Computed values

- ordered W0.5Mo0.5SSe (space group Pm): PBE+D3(BJ) εs 13.6
- rutile-type SiO2: PBEsol εs 10.6 [measured: SiO2 (phase not stated): static permittivity 4 (298 K)]
- NaCl (space group Fm-3m), on the lattice of NaBr: PBEsol εs 11.7 [measured: unstrained NaCl (halite, Fm-3m): static permittivity 5.9 (100 Hz to 10 MHz)]
- 4H-SiC (space group P63mc), +1% [0001] uniaxial strain: r2SCAN εs 10.0 [measured: SiC (4H, P63mc): static permittivity 10 (298 K, undoped)]
- Sr2OsH6 (space group Fm-3m): PBEsol εs 10.3
- TiSiC2 (space group P3m1), +0.5% [0001] uniaxial strain: PBEsol (remark: doubtful) εs 23.3
- TiGeO4 (space group Pnc2), on the lattice of SnGeO4: PBE εs 53.1
- BaNaAgSnSe4 (space group C2), P = 4 GPa: PBE (remark: doubtful) εs 14.8
- Na4Cl3Br (space group I4/mmm), -0.75% biaxial strain in the (100) plane: PBE εs 6.8
- Li4AsH (space group I41/a): PBE εs 19.8
- ordered Mg0.75Zn0.25O (space group Pm-3m): PBE εs 13.8
- ordered In0.2Ga0.6Al0.2P (space group R3m), ε_biax = +0.75% in the (0001) plane: PBEsol (remark: doubtful) εs 12.7
- PbZnTe2 (space group P-4m2): PBEsol+U εs 14.1
- LuF3 (space group P-3m1): PBEsol εs 10.0 [measured: LuF3 (Pnma): static permittivity 16.11 (along c, 295 K, polarized infrared reflectance)]
- GeO2 (space group I41/amd): PBEsol εs 11.7 [measured: GeO2 (phase not stated): static permittivity 7.44 (in the basal plane, 298 K, infrared)]
- MgCd2S3 (space group P3m1): PBE εs 8.8
- RbBr (space group Pm-3m), +6.75% shear deformation between [001] and [110]: PBEsol εs 8.2 [measured: unstrained RbBr (NaCl type, Fm-3m): static permittivity 4.7]
- ordered MgS0.5Se0.5 (space group P3m1), -1% [0001] uniaxial strain: PBEsol εs 7.1
- Sc2GaAlO6 (space group P-6m2): LDA εs 21.3
- ordered AlAs0.5P0.5 (space group R3m), ε_biax = +1.5% in the (11-20) plane: PBEsol εs 11.2
- H4NF (space group P63mc), ε_biax = -1% in the (0001) plane: r2SCAN εs 4.0
- Mg3S2Se (space group P-3m1), ε_biax = +1% in the (11-20) plane: LDA εs 15.8
- CsCdAs3O6 (space group R3): PBEsol εs 8.7
- anatase TiO2 (space group I41/amd), started as anatase: PBEsol εs 48.5 [measured: static permittivity 31 (anatase)]